Simulation summary

ScGaO3 (R3c)
functional: r2SCAN
calculated energy gap: 4.67 eV

Hf2ZrCN2 (Imm2), (010) surface, 9.2 Å film
functional: WC
calculated energy gap: 0.00 eV

(100)-oriented orthorhombic MgSiN₂ surface (Pna2₁, no. 33), 13.3 Å thin film
functional: PBE
calculated energy gap: 2.20 eV
measured: bulk MgSiN2 (wurtzite-type superstructure, orthorhombic, Pna21): band gap = 5.6 eV (powder, X-ray absorption and emission spectroscopy)

1T-VTe2 (P-3m1)
functional: HSEsol
calculated energy gap: 0.00 eV

RuNiGe₂ (P2₁, no. 4)
functional: r2SCAN
calculated energy gap: 0.00 eV

RbLaO₂ (R3̄m, no. 166)
functional: HSE06@PBE
calculated energy gap: 5.01 eV

(112̄0)-oriented CuCrS₂ surface (R3m, no. 160), 6.9 Å thin film
functional: r2SCAN
remark: doubtful: so small a gap may close between the k-points
calculated energy gap: 0.02 eV
measured: CuCrS2 (R3m): band gap = 0.83 eV (nanostructure, UV-vis-NIR absorption)

(100)-oriented Ti₂W₃ surface (C2/m, no. 12), 6.4 Å thin film
functional: PBEsol
calculated energy gap: 0.00 eV